Calculated properties

SCAN+rVV10 run on YMn2Al2C in P4/mmm, tetragonal, neutral Al monovacancy (V_Al), vs. pure elements, 24 atoms/cell (remark: doubtful: it includes the strain energy of another functional's geometry) finished: defect formation energy = 2.0 eV
HSE06 run on Si5C in P-4m2, tetragonal, neutral Si monovacancy (V_Si) (site 2 of 6), 48-atom cell, C-rich growth conditions (remark: doubtful: it includes the strain energy of another functional's geometry) finished: defect formation energy = 3.0 eV
HSE06 run on SrAlSiH(11-20) surface in P3m1, trigonal, film 16.8 angstroms in thickness finished: calculated energy gap = 1.1 eV [experiment: bulk SrAlSiH (P3m1): band gap = 0.63 eV (powder, optical absorption)]
HSE06 run on PdNi2Si2 in P4/mbm, tetragonal, neutral Pd-on-Ni antisite defect (Pd_Ni), vs. pure elements, 30 atoms/cell (remark: doubtful: it includes the strain energy of another functional's geometry) finished: defect formation energy = 0.1 eV